{"formula": "α-cristobalite SiO2", "sg": "P4_12_12", "measured": "SiO2 (P42/mnm): optical gap 8.75 eV (single crystal, 290 K, optical absorption threshold)", "xc": "HSE", "theoretical direct band gap [eV]": 7.52}
{"formula": "(131)-oriented Tb5ZrN6 surface", "sg": "C2/m", "xc": "r²SCAN", "surface energy γ [J/m^2]": 1.19}
{"formula": "ScCo2", "sg": "Fd-3m", "case": "(111) surface", "xc": "r²SCAN", "workfunction [eV]": 2.99}
{"formula": "Cs2ZnGeSe4", "sg": "C2", "xc": "r²SCAN", "magnetic moment [μB per atom]": 0.00}
{"formula": "Cd(OH)F", "sg": "P2_12_12_1", "xc": "HSE06+D3", "magnetic moment [μB per atom]": 0.00}
{"formula": "Mn2Co8Ir10B", "sg": "P6_3/mmc", "xc": "r²SCAN", "ΔE_f [eV per atom]": -0.05}
{"formula": "Bi2MgO4", "sg": "P4_2/mbc", "xc": "a calculation of effective masses (r2SCAN on HSE06's structure, without spin-orbit coupling)", "magnitude of the exchange splitting of the conduction band edge [eV]": 0.00, "energy of the next band above the CBM at the same k-point, relative to the CBM [eV]": 0.41, "smallest energy separation to the next band among states near the valence band maximum [eV]": 0.00, "lowest hole effective mass in any crystal direction [mₑ]": 1.64, "hole effective mass in the heaviest direction [mₑ]": 3.95, "depth of the highest opposite-spin valence state below the valence band maximum [eV]": 0.00}
{"formula": "Mg4Sn5O14", "sg": "P-1", "xc": "r²SCAN", "average volume per atom [A^3/atom]": 11.5}
{"formula": "TiWGe2Sb2", "sg": "P4mm", "xc": "r²SCAN", "ρ [g/cm3]": 9.36, "E_coh [eV per atom]": 4.37, "total density of states (TDOS) at E_F [per eV per atom]": 0.255}
{"formula": "Cu2Al3", "sg": "P-3m1", "case": "(10-10) surface", "xc": "r²SCAN", "workfunction [eV]": 4.51}
{"formula": "(10-1)-oriented τ1-Fe3Al3Si2 surface", "xc": "r²SCAN", "surface energy γ [J/m^2]": 1.76}
{"formula": "KBa7Sc4Nb4O24", "sg": "P-43m", "case": "neutral missing O atom (v_O)", "xc": "r²SCAN", "vacancy-induced Δμ_tot [Bohr magnetons]": 0.00}
{"formula": "(11-20)-oriented HfNi6InGa6 surface", "sg": "R-3m", "xc": "RPBE", "remark": "relaxed again to a volume 8% larger than its try's", "adsorption energy of atomic oxygen at the GGA-RPBE level [eV]": -1.11}
{"formula": "(100)-oriented Sc4CoSb4 surface", "sg": "P-43m", "xc": "r²SCAN", "surface energy γ [J/m^2]": 0.60}
{"formula": "CaMn2(P2O7)2", "sg": "P1", "xc": "r2SCAN+U", "shear modulus μ [GPa]": 38, "E-modulus [GPa]": 95}
{"formula": "Sc8Mg4Hf4As15Te", "sg": "P4mm", "xc": "r²SCAN", "bulk modulus B_0 [GPa]": 90}
{"formula": "ScHf2Ti6N11", "sg": "C2/m", "xc": "GGA-PBEsol", "bulk modulus B_0 [GPa]": 227}
{"formula": "YIrAl", "sg": "Pnma", "xc": "revTPSS", "ρ [g/cm3]": 9.05, "total density of states (TDOS) at E_F [per eV per atom]": 0.58}
{"formula": "(0001)-oriented SrPbS2 surface", "sg": "R-3m", "xc": "r2SCAN+rVV10", "surface energy γ [J/m^2]": 0.52}
{"formula": "LiCd2In5As4Te4", "sg": "P-42_1m", "xc": "HSE", "theoretical band gap [eV]": 0.38}
{"formula": "SrZr(PO4)2", "sg": "P-1", "xc": "r²SCAN", "bulk modulus B_0 [GPa]": 71}
{"formula": "Ca2BiVO6", "sg": "Cmc21", "xc": "HSE", "theoretical direct band gap [eV]": 4.21}
{"formula": "Rb2SiO3", "sg": "Cmce", "xc": "HSE", "theoretical direct band gap [eV]": 5.02, "ρ [g/cm3]": 3.61, "energy above the lowest-energy combination of other phases [meV per atom]": 17}
{"formula": "Hg8ZnTe9", "sg": "C2", "xc": "r2SCAN+rVV10", "theoretical band gap [eV]": 0.68}